Calculated properties

Compound	Space group	Case	Theory	Remark	Volume [Å³ per atom]	measured
ordered Fe₃Sn₀.₅Si₀.₅	P4/mmm, tetragonal	(100)-layered antiferromagnetic order	r2SCAN meta-GGA	doubtful	12.8	-
GaN₄	C2/m, monoclinic	-	HSE06 hybrid DFT	-	9.5	-
CuLuO₃	Pbcm, orthorhombic	-	DFT (PBEsol)	-	11.5	-
Al3MoC4	R-3m	-	r2SCAN meta-GGA	-	9.8	-
La₂GdO₄Cl	P4/mmm, tetragonal	-	SevenNet-l3i5 (machine-learned potential)	-	19.2	-
RnF3	P21/c	-	rVV10	-	18.9	-
ordered Sr₃Si₀.₇₅Ge₀.₂₅O	Pm, monoclinic	-3% [001] uniaxial strain	PET-OMat-S (machine-learned potential)	-	25.7	-
nickel disilicide	Fm3̄m, cubic	(001) in-plane biaxial strain of +1.5%	SevenNet-l3i5 (machine-learned potential)	-	13.5	unstrained NiSi2 (Fm-3m): volume = 13.17 Å³/atom (diffraction)
Co2CuAl4	R-3m	-	MACE-MPA-0 (machine-learned potential)	-	13.1	-
Al₆PAs₅	R3, rhombohedral	-	MACE-MPA-0 (machine-learned potential)	-	23.1	-
PbCd3S4	Pm	+1.5% biaxial strain in the (001) plane	r2SCAN meta-GGA	-	27.4	-
Zn₃Hf₅	P4/mmm, tetragonal	-	r2SCAN meta-GGA	-	19.0	-
PbCa₂Br₆	P3̄1m, trigonal	-	rev-vdW-DF2	-	33.3	-
Sc₄Sb₂SiP	P3̄m1, trigonal	-	MACE-MPA-0 (machine-learned potential)	-	22.2	-
Ba5Ga5Sn	P-6m2	-	r2SCAN meta-GGA	-	31.3	-
tetragonal lanthanum orthovanadate	I4₁/amd, tetragonal	-	HSE06 hybrid DFT	-	15.1	LaVO4 (P21/c): volume = 13.90 Å³/atom (293 K, diffraction)
ZrTiVN3	P3m1	-1.5% biaxial strain in the (11-20) plane	DFT-LDA	-	9.5	-
pyrite-type germanium oxide	-	-	DFT (PBEsol)	-	8.7	GeO2 (P42/mnm): volume = 9.23 Å³/atom (diffraction)
ordered In₀.₅Ga₀.₅N	P3m1, trigonal	-	SCAN	-	13.5	-
PdGe₂	Cmce, orthorhombic	-	r2SCAN meta-GGA	-	17.4	-
ordered Mg₀.₄Hg₀.₆Te	I4̄m2, tetragonal	-	WC	-	33.7	-
Ag₃K₂FrSb₂	R3̄m, rhombohedral	-	r2SCAN meta-GGA	-	33.3	-
SiH8	I-4m2	-	r²SCAN+D3(BJ)	-	11.1	-
ordered WTe₁.₇₅S₀.₂₅	Pm, monoclinic	(001) in-plane biaxial strain of -0.75%	rVV10	-	25.9	-
BeZnO2	I-42d	-	DFT (PBEsol)	-	9.0	-
dicobalt diphosphate	P2₁/c, monoclinic	-	PET-OMat-S (machine-learned potential)	-	11.0	volume = 10.72 Å³/atom (293 K, diffraction)
FeLaMg₂Ba	P4/mmm, tetragonal	-	MACE-MPA-0 (machine-learned potential)	-	29.3	-
Na₈SF₆	R3̄, rhombohedral	-	DFT (PBEsol)	-	15.9	-
Ga2Al3NSb4	R3m	-	DFT (PBEsol)	-	25.0	-
chlorine azide	Cmc2₁, orthorhombic	under an applied pressure of 1 GPa	vdW-DF	-	17.3	-
SrNi2Ga2	I4/mmm	-	DFT (PBEsol)	-	17.6	-
Ga3AlP2As2	Fmm2	+1% biaxial strain in the (100) plane	r2SCAN meta-GGA	-	21.8	-